DFT-LDA gives tetragonal Al$_{2}$IrRh in P4/mmm, #123 an enthalpy of formation of -1.04 eV/atom.
DFT (PBEsol) predicts that FeB-type hafnium monosilicide in Pnma, #62 has an average volume per atom of 16.8 Å^3/atom. When it is measured, the volume is 16.97 Å³/atom (diffraction).
WC gives orthorhombic GeNa$_{2}$Zn in Cmcm, #63 a computed energy band gap of 0.00 eV.
DFT (PBE) gives orthorhombic FeNi$_{3}$ in Pmmn, #59 a density of states within about 0.2 eV of the Fermi energy of 0.901 states/eV per atom, a near-E$_{F}$ spin polarization of -63.15 % and a largest on-site spin moment of 2.809 μ_B. As measured, FeNi3 (Pm-3m) has an ordered moment of 2.75 μB (for Fe, neutron diffraction).
DFT (PBE) predicts that monoclinic AsBiPb$_{2}$S$_{6}$ in C2/m, #12 has an enthalpy of formation of -0.11 eV/atom.
vdW-DF-C09 predicts that monoclinic PtS$_{4}$Zr in P2/m, #10 has a computed energy band gap of 0.51 eV.
PBE+D4 gives rhombohedral Al$_{2}$SSe in R3m, #160 a hole effective mass (harmonic mean over directions) of 0.478 m_0.
DFT-LDA predicts that NaLiTa2Se6 in R3 (remark: without LO-TO splitting) has a maximum zone-center phonon frequency (no LO-TO splitting) of 299 1/cm.
DFT (PBE) gives NbO2 in I41/amd (at 9 GPa) a volume change of -4.703 %.
PET-OMAD-S (machine-learned potential) predicts that rhombohedral As$_{5}$Ga$_{4}$In$_{3}$Sb$_{2}$ in R3m, #160 has a shear modulus (VRH average) of 26.05 GPa, a polycrystalline Young's modulus (Hill) of 66.91 GPa, an elastic tensor component C$_{11}$ of 87.80 GPa, an elastic tensor component C$_{12}$ of 32.09 GPa, an elastic tensor component C$_{13}$ of 30.32 GPa and an elastic tensor component C$_{33}$ of 105.4 GPa.
PET-MAD-S 1.6 (machine-learned potential) predicts that a freestanding sheet of cadmium bromide has a frequency of the lowest Γ-point optical mode (negative values denote imaginary frequencies) of 74.29 1/cm.
DFT (PBEsol) predicts that A7 antimony (+2% biaxial strain in the (0001) plane, other dimensions held) has a frequency of the lowest Γ-point optical mode (negative values denote imaginary frequencies) of 83.53 1/cm.